{"formula": "intermetallic LiIn", "sg": "Fd-3m, no. 227", "xc": "GGA-PBEsol", "remark": "without LO-TO splitting", "ω_max(Γ) [cm-1]": 285}
{"formula": "fluorite TiO2", "sg": "Fm-3m", "case": "at 6 GPa", "experiment": "TiO2 (rutile, P42/mnm) at ambient pressure: highest zone-centre phonon = 826 cm⁻¹ (single crystal, B2g mode)", "xc": "GGA-PBE", "remark": "without LO-TO splitting", "ω_max(Γ) [cm-1]": 581}
{"formula": "NbZrC2", "sg": "P4/mmm", "case": "on the lattice of HfZrC2", "xc": "PET-MAD-S 1.6 (machine-learned potential)", "remark": "without LO-TO splitting", "ω_max(Γ) [cm-1]": 552}
{"formula": "tin lead zirconium oxide Sn₂PbZrO₆", "sg": "Fm-3m, no. 225", "xc": "MACE-MPA-0 (machine-learned potential)", "remark": "without LO-TO splitting", "ω_max(Γ) [cm-1]": 781}
{"formula": "GeSi3O8", "sg": "C2/m", "xc": "GGA-PBEsol", "remark": "without LO-TO splitting", "ω_max(Γ) [cm-1]": 897}
{"formula": "AuCu2", "sg": "Fd-3m", "case": "on the lattice of MgCu2", "xc": "GGA-PBEsol", "remark": "without LO-TO splitting", "ω_max(Γ) [cm-1]": 311}
{"formula": "Li1 P1 Se2", "sg": "Cc, no. 9", "xc": "GGA-PBEsol", "remark": "without LO-TO splitting", "ω_max(Γ) [cm-1]": 384}
{"formula": "TiGe", "sg": "F-43m", "case": "on the lattice of SnGe", "xc": "PET-OMat-S (machine-learned potential)", "remark": "without LO-TO splitting", "ω_max(Γ) [cm-1]": 178}
{"formula": "tin silicide SnSi₃", "sg": "P-3m1, no. 164", "case": "-1.5% biaxial strain parallel to (10-10)", "xc": "RPBE", "remark": "without LO-TO splitting", "ω_max(Γ) [cm-1]": 479}
{"formula": "InCl2", "sg": "Pnna", "xc": "GGA-PBEsol", "remark": "without LO-TO splitting", "ω_max(Γ) [cm-1]": 324}
{"formula": "iron nickel phosphide Fe₃NiP", "sg": "Pm-3m, no. 221", "xc": "PET-OMat-S (machine-learned potential)", "remark": "without LO-TO splitting", "ω_max(Γ) [cm-1]": 580}
{"formula": "zinc-blende CdS", "sg": "F-43m, no. 216", "experiment": "CdS (F-43m): highest zone-centre phonon = 246 cm⁻¹ (film, 4.1 nm, 100 K, in situ resonant Raman)", "xc": "GGA-PBEsol", "remark": "without LO-TO splitting", "ω_max(Γ) [cm-1]": 235}
{"formula": "Ge1 O8 Si1 Sn2", "sg": "P2/m, no. 10", "xc": "r2SCAN+D3(BJ)", "remark": "without LO-TO splitting", "ω_max(Γ) [cm-1]": 875}
{"formula": "Ge7 Si1", "sg": "Pmm2, no. 25", "case": "-1.5% biaxial strain parallel to (100)", "xc": "PET-MAD-S 1.6 (machine-learned potential)", "remark": "without LO-TO splitting", "ω_max(Γ) [cm-1]": 389}
{"formula": "barium calcium niobium oxide BaCaNb₂O₆", "sg": "P4/mmm, no. 123", "xc": "CHGNet 0.3.0 (machine-learned potential)", "remark": "without LO-TO splitting", "ω_max(Γ) [cm-1]": 429}
{"formula": "CaCu5-type ThIr₅", "xc": "MACE-MPA-0 (machine-learned potential)", "remark": "without LO-TO splitting", "ω_max(Γ) [cm-1]": 184}